Simulation summary

Formula, Space group, Case, expt., Theory, Remark, Computed lowest direct bandgap [eV]
α-LiZnPO4, -, -, -, r2SCAN0, -, 7.52
Cs2ZnSn3Se8, P212121, -, band gap = 2.12 eV (orthorhombic), BLYP, it relaxed far from the starting structure, 1.18
ZnS2, #205, r²SCAN-relaxed geometry, -, an optimally tuned hybrid with spin-orbit coupling, -, 3.09
Ba3MgTa2O9, #164, r²SCAN-relaxed geometry, -, DD-r2SCANH with spin-orbit coupling, -, 5.89
Cs2Ba3(P2O7)2, #19, -, -, r2SCANh, -, 6.40
Ag2In2GeSe6, #9, structure from r2SCAN with the rVV10 vdW correction, "optical gap = 1.59 eV (single crystal, 200 K)", B3LYP, -, 1.64
tetragonal KHF2, -, -, -, revPBE+D3, -, 7.26
half-Heusler ZrCoSb, #216, -, -, HSE06+D3, -, 2.59
ceria (CeO2), Fm-3m, on the r2SCAN structure, "smallest direct gap = 3.37 eV (fluorite, powder, diffuse reflectance)", HISS, -, 4.33
RbY(TeO3)2, #62, -, -, HSEsol, -, 4.20
orthorhombic Ag8GeS6, -, -, "band gap = 1.39 eV (single crystal, photocurrent quantum yield spectra)", r2SCAN0, -, 2.45
K3B6O10Br, #160, -, -, B3LYP, -, 6.84
Tl6SeI4, #128, structure from r2SCAN with the rVV10 vdW correction, "band gap = 1.86 eV (tetragonal, direct)", r2SCAN with spin-orbit coupling, -, 1.48
Tl2Hg3Se4, C2/c, -, optical gap = 1.57 eV (at an unstated temperature), DFT-PBEsol, -, 0.95
γ-Ni2SiO4, -, -, -, r2SCAN+U, -, 3.72
kesterite-type Cu2ZnGeS4, -, r²SCAN-relaxed geometry, "band gap = 2.11 eV (10 K, optical transmission)", PBEsol-1/2, -, 1.50